DFT results

r2SCAN+rVV10 predicts that NaBO2 (Cmc2_1, orthorhombic) has a volume of 12 Å³/atom. In experiments on NaBO2 (R-3c), the volume is 11.08 Å³/atom (diffraction). r2SCAN+rVV10 predicts that LaBrCl (P4/nmm) has a volume of 27 Å³/atom. r2SCAN predicts that trigonal Mg3As2 (remark: without LO-TO splitting) has a highest zone-center phonon frequency of 291 cm-1. r2SCAN gives SrRu2Ge2 (I4/mmm, tetragonal) a volume of 19 Å³/atom. r2SCAN, of the electrons alone, at long wavelengths gives NaSi2P3 (Cmc2_1, orthorhombic) a birefringence of 0.213 and a refractive index of 3.000. HSE06 predicts that SrMgZn4P4 (P2_1/m, monoclinic) has a calculated band gap of 1.4 eV. GW (G0W0 from r2SCAN) predicts that Sr2ScSbO6 (Fm-3m) (start: r²SCAN) has a calculated band gap of 6.6 eV. r2SCAN+rVV10 predicts that Li4CdAs2 (R3m, rhombohedral) has a calculated least direct gap of 0.93 eV. r2SCAN+rVV10 gives Ta2Si2CN4 (P-6m2, hexagonal) a calculated band gap of 0.3 eV. a relaxation time of 10 fs in r2SCAN with spin-orbit coupling predicts that Pt2TeI2 (I-4m2, tetragonal) (temperature: 300, doping: 19) has a peak power factor with electrons at 300 K for 10 fs of 7.3 μW/(cm K²) and a peak power factor with holes at 300 K for 10 fs of 20.9 μW/(cm K²). an independent-particle absorption spectrum (r2SCAN+rVV10, shifted to HSE06's gap) gives K3SBr (Pm-3m) a photon energy at which absorption reaches 1 per μm of 2.69 eV, an electronic permittivity by independent particles of 2.62, a spread of the onset of absorption between polarisations of 0.00 eV and a calculated height of the onset of absorption above the band gap of 0.03 eV. DD-r2SCANH with spin-orbit coupling predicts that CsGeICl2 (Cm, monoclinic) has a calculated band gap of 1.8 eV. r2SCAN+rVV10 predicts that TlSeCN (Pbcm, orthorhombic) has a density of 5.77 g/cm³, an energy above competing phases of 299 meV/atom and a cohesive energy of 4.29 eV/atom. Experiment gives TlSeCN (phase not stated) a density of 5.64 g/cm³ (293 K). r2SCAN gives AgBiS2 (R-3m) a volume of 22 Å³/atom. As measured, AgBiS2 (P-3m1) has a volume of 22.79 Å³/atom (diffraction). PBEsol, quasi-harmonic to first order gives Hf7Al6 (R-3m, rhombohedral) a mean linear thermal expansion at 300 K by PBEsol of 8.8 10⁻⁶/K, a mean linear thermal expansion from 300 to 1000 K by PBEsol of 9.4 10⁻⁶/K, a mean Grüneisen parameter at 300 K by PBEsol of 1.50 and a thermal pressure coefficient at 300 K by PBEsol of 3.13 MPa/K. PBE, from the optical spectrum predicts that Sc2NiRh (Fm-3m, cubic) (wavelength: 800, thickness: 10) has a plasma energy of the free electrons of 5.58 eV.